Compound, Space group, Case, Functional, Remark, Average volume per atom [Å^3/atom], measured
CoAg, P6_3/mmc, -, EAM (force field), -, 14.3, -
Sn4Se3Te, R-3m, -, PET-MAD-S 1.6 (machine-learned potential), -, 28.7, -
NbCo, Pm-3m, -, DFT-LDA, doubtful, 13.4, -
Ge5Si2C, P3m1, -1.5% uniaxial strain along [11-20], DFT-LDA, -, 18.4, -
Pb2TiSnO6, I4mm, +1% biaxial strain in the (001) plane, MACE-MPA-0 (machine-learned potential), -, 15.0, -
Cd2Hg2ZnTe5, R3m, -, DFT-LDA, -, 32.4, -
SnGe, P63mc, -, PW91, -, 29.8, -
silver copper sulfide, Cmcm, -, DFT-LDA, doubtful: it relaxed to a cell whose proportions differ from the given one's by over 8%, 16.4, volume = 18.00 Å³/atom (diffraction)
MgHgS2, R3m, -1.2% biaxial strain in the (0001) plane, DFT-LDA, -, 23.0, -
tantalum(V) oxide, Pbam, -, GGA-PBE, -, 17.6, Ta2O5 (Pmmm): volume = 12.73 Å³/atom (diffraction)
HfZr2MoSi4, Pmmm, at 10 GPa, PET-OMAD-S (machine-learned potential), -, 15.4, -
Sc2AsPO8, I-4m2, -, r²SCAN, -, 11.1, -
Hf2TiC3, I4/mmm, -, r2SCAN+SOC, -, 11.8, -
TeSe3, P4/mmm, -0.8% uniaxial strain along [001], r2SCAN+D3(BJ), -, 24.3, -
BaCdSb2, I4/mmm, -1.5% biaxial strain in the (001) plane, RPBE, -, 33.6, -
LaLuTa2O8, C2, -2.4% biaxial strain in the (100) plane, GGA-PBEsol, -, 12.3, -
Mg2ZnO3, P-3m1, -, r²SCAN, -, 9.4, -
Zr2VW3, Cmmm, -, GGA-PBE, -, 17.2, -
HfRhGe, P-62m, -2% uniaxial strain along [0001], GGA-PBE, -, 16.6, -
CdHgS2, P3m1, +1.5% biaxial strain in the (0001) plane, Stillinger-Weber (force field), -, 25.5, -
Ca6AgIn, P-6m2, -, r²SCAN, -, 32.7, -
ZnHfP2, R3m, at 1 GPa, GGA-PBE, -, 22.7, -
Sb4S3Se3, Pm, -, PET-MAD-S 1.6+D3(BJ) (machine-learned potential), -, 26.1, -
Li2Mn3GaO8, R-3m, -, GGA-PBEsol, -, 9.6, -